First-principles data

compound, space group, method, volume [Å³/atom], measured
Hf4Ta2GaC5, "P6_3/mmc, No. 194", DFT (r2SCAN), 13.1, -
Mg2Pd8P, "P4/mmm, No. 123", DFT (r2SCAN), 15.1, -
MgV3O4, C2/m, DFT (r2SCAN), 9.7, -
Pt3InSn, "R-3m, No. 166", DFT (r2SCAN), 19.1, -
HfNi4Be2Si2, "P4/mmm, No. 123", DFT (r2SCAN), 11.2, -
Ta8CoSi3, P4/mcc, DFT (r2SCAN), 15.9, -
HoMgPt, P-62m, DFT (r2SCAN), 20.8, -
Bi3Re2O9, "C2/m, No. 12", DFT (r2SCAN), 13.5, -
Tl2Cu2ZrTiTe6, "C2/m, No. 12", DFT (r2SCAN), 28.0, -
Fe11Co7Al2, "P-4m2, No. 115", DFT (r2SCAN), 11.4, -
La14P12Br3, I4/m, r²SCAN+rVV10, 28.7, -
Ta3AlC2 MAX phase, -, DFT (r2SCAN), 13.2, "volume 13.18 Å³/atom (293 K, diffraction)"
ZrTaSi, Fmmm, DFT (r2SCAN), 17.4, -
Li7CuTe2O10, "P-1, No. 2", DFT (r2SCAN), 9.7, -
ErSi, Cmcm, DFT (r2SCAN), 20.8, volume 20.49 Å³/atom (diffraction)
TiVWB6, "P-6m2, No. 187", DFT (r2SCAN), 8.3, -